Hf2ZrNb2N5 (Immm), +1.5% biaxial strain parallel to (001) / DFT-PBEsol (remark: doubtful: the k-mesh, or the interpolation on it, may be too coarse) / density of electronic states g(E) within roughly 0.2 eV on either side of the Fermi level: 0.461 states/eV per atom
BiNi (P63/mmc), on the lattice of BiPd / DFT-PBE / density of electronic states g(E) within roughly 0.2 eV on either side of the Fermi level: 0.763 states/eV per atom / maximum atom-resolved spin moment: 0.000 μ_B
AlZn (P-6m2) / r2SCAN+D3(BJ) / density of electronic states g(E) within roughly 0.2 eV on either side of the Fermi level: 0.319 states/eV per atom
CdIn2HfO6 (P-6m2) / DFT-PBE / density of electronic states g(E) within roughly 0.2 eV on either side of the Fermi level: 0.104 states/eV per atom
OsBC (P63mc) / DFT (LDA) / density of electronic states g(E) within roughly 0.2 eV on either side of the Fermi level: 0.441 states/eV per atom
AuGa2 (Fm-3m) / DFT (LDA) / density of electronic states g(E) within roughly 0.2 eV on either side of the Fermi level: 0.302 states/eV per atom / mean Fermi speed: 11.54 10⁵ m/s / Hill shear modulus: 17.07 GPa / Hill-averaged Young's modulus: 48.36 GPa / elastic tensor component C11: 109.8 GPa / elastic tensor component C12: 89.36 GPa
MoAg (Pm-3m) / DFT-PBE / density of electronic states g(E) within roughly 0.2 eV on either side of the Fermi level: 1.331 states/eV per atom
ScNi2Si2 (I4/mmm) / DFT-PBEsol / density of electronic states g(E) within roughly 0.2 eV on either side of the Fermi level: 0.676 states/eV per atom / orientationally averaged unscreened plasma frequency: 5.071 eV / bare in-plane plasma frequency ωp,ab: 4.419 eV / ħω_p,c: 6.172 eV / directionally averaged resistivity–mean free path product: 8.991 10⁻¹⁶ Ω m² / ab-plane ρ × λ: 11.21 10⁻¹⁶ Ω m²
KRbCo2O3 (R-3m) / DFT-PBEsol (remark: not the ground state) / density of electronic states g(E) within roughly 0.2 eV on either side of the Fermi level: 0.493 states/eV per atom / spin polarization around the Fermi energy: -22.48 % / maximum atom-resolved spin moment: 1.128 μ_B
Ag2CdPb (F-43m) / revPBE / density of electronic states g(E) within roughly 0.2 eV on either side of the Fermi level: 0.362 states/eV per atom / mean Fermi speed: 10.67 10⁵ m/s
Hg2PbP2 (P-4m2), pressurized to 3 GPa / LAK / density of electronic states g(E) within roughly 0.2 eV on either side of the Fermi level: 0.383 states/eV per atom
Cr2Fe2C (P4/mmm), +2% strain applied along the [001] axis / LAK (remark: doubtful: the average over energy may be far from the value at the Fermi level itself, and can even change the other way) / density of electronic states g(E) within roughly 0.2 eV on either side of the Fermi level: 0.841 states/eV per atom
alpha-Ti (P63/mmc) / optB88-vdW / density of electronic states g(E) within roughly 0.2 eV on either side of the Fermi level: 1.097 states/eV per atom / mean Fermi speed: 2.538 10⁵ m/s / Hill shear modulus: 42.86 GPa / Hill-averaged Young's modulus: 114.5 GPa / elastic tensor component C11: 174.2 GPa / elastic tensor component C12: 88.93 GPa; vs experiment: shear modulus 46 GPa (ultrasonic pulse-echo), Young's modulus 116 GPa (ultrasonic pulse-echo), C11 162.4 GPa (α, hexagonal close-packed, single crystal, 298 K, adiabatic), C12 92 GPa (α, hexagonal close-packed, single crystal, 298 K, adiabatic)
TaGe (P63/mmc) / DFT-PBE / density of electronic states g(E) within roughly 0.2 eV on either side of the Fermi level: 0.899 states/eV per atom / mean Fermi speed: 3.767 10⁵ m/s
hcp Ir (P63/mmc) / DFT-PBE / density of electronic states g(E) within roughly 0.2 eV on either side of the Fermi level: 1.151 states/eV per atom / mean Fermi speed: 5.393 10⁵ m/s
RhPt (R-3m), -1.6% biaxial strain in the (0001) plane / DFT-PBE / density of electronic states g(E) within roughly 0.2 eV on either side of the Fermi level: 1.757 states/eV per atom / mean Fermi speed: 4.152 10⁵ m/s / mean in-plane stress σ∥ (positive = tensile): -7.911 GPa
Cr3GaO (Pm-3m), pressurized to 15 GPa / DFT-r2SCAN / density of electronic states g(E) within roughly 0.2 eV on either side of the Fermi level: 0.711 states/eV per atom
ReMoS3Se (P3m1) / DFT-r2SCAN / density of electronic states g(E) within roughly 0.2 eV on either side of the Fermi level: 0.377 states/eV per atom / spin polarization around the Fermi energy: 54.01 % / maximum atom-resolved spin moment: 0.679 μ_B
Sr2HfMnO6 (P4/mmm), +4.5% uniaxial strain along [100] / DFT-PBEsol (remark: not the ground state; doubtful) / density of electronic states g(E) within roughly 0.2 eV on either side of the Fermi level: 0.199 states/eV per atom / spin polarization around the Fermi energy: 87.68 %
WCoCuAl (P4mm) / DFT-r2SCAN / density of electronic states g(E) within roughly 0.2 eV on either side of the Fermi level: 0.500 states/eV per atom / mean Fermi speed: 4.023 10⁵ m/s
BaMgBiCl (P4/nmm), at 1.5 GPa / DFT-PBEsol / density of electronic states g(E) within roughly 0.2 eV on either side of the Fermi level: 0.296 states/eV per atom
Co2AgCu (P2/m), +1.5% biaxial strain parallel to (001) / DFT-PBEsol / density of electronic states g(E) within roughly 0.2 eV on either side of the Fermi level: 1.087 states/eV per atom / mean Fermi speed: 2.872 10⁵ m/s / spin polarization around the Fermi energy: -70.74 % / maximum atom-resolved spin moment: 1.692 μ_B / strain energy Es: 6.125 meV/atom / mean in-plane stress σ∥ (positive = tensile): 5.240 GPa
ZrMoP2 (Imm2), +1.5% uniaxial strain along [001], other dimensions held / DFT-r2SCAN / density of electronic states g(E) within roughly 0.2 eV on either side of the Fermi level: 0.242 states/eV per atom
NaCuSc2Te4 (P4/mmm) / DFT-PBE / density of electronic states g(E) within roughly 0.2 eV on either side of the Fermi level: 0.281 states/eV per atom / Hill shear modulus: 25.58 GPa / Hill-averaged Young's modulus: 66.00 GPa / elastic tensor component C11: 102.2 GPa / elastic tensor component C12: 20.04 GPa / elastic tensor component C13: 28.81 GPa
Fe2Co3Au3 (P-4m2), lattice fixed to that of Fe2Co3Cu3 / RPBE (remark: doubtful: the k-mesh, or the interpolation on it, may be too coarse) / density of electronic states g(E) within roughly 0.2 eV on either side of the Fermi level: 0.718 states/eV per atom / spin polarization around the Fermi energy: -62.46 %
Sn3SiGe4 (Amm2) / DFT-PBE / density of electronic states g(E) within roughly 0.2 eV on either side of the Fermi level: 0.093 states/eV per atom
MnCo2 (P-3m1), pressurized to 5 GPa / DFT-r2SCAN / density of electronic states g(E) within roughly 0.2 eV on either side of the Fermi level: 1.455 states/eV per atom / mean Fermi speed: 3.041 10⁵ m/s
WMo3N4 (P2/m), +1% uniaxial strain along [010], other dimensions held / DFT-PBEsol / density of electronic states g(E) within roughly 0.2 eV on either side of the Fermi level: 0.438 states/eV per atom / strain energy Es: 1.716 meV/atom / longitudinal stress in uniaxial tension (+) or compression (−): 6.078 GPa
cubic perovskite SrNbO3 (Pm-3m) / vdW-DF-cx (remark: doubtful) / density of electronic states g(E) within roughly 0.2 eV on either side of the Fermi level: 0.234 states/eV per atom
Ta2Nb3C5 (R-3m), +1% biaxial strain parallel to (0001) / DFT (LDA) / density of electronic states g(E) within roughly 0.2 eV on either side of the Fermi level: 0.382 states/eV per atom
Co2PdNiGe4 (Pm) / revTPSS / density of electronic states g(E) within roughly 0.2 eV on either side of the Fermi level: 0.306 states/eV per atom
TiSnNbS6 (P3m1), +2% strain along [11-20], no Poisson relaxation / DFT (LDA) / density of electronic states g(E) within roughly 0.2 eV on either side of the Fermi level: 0.320 states/eV per atom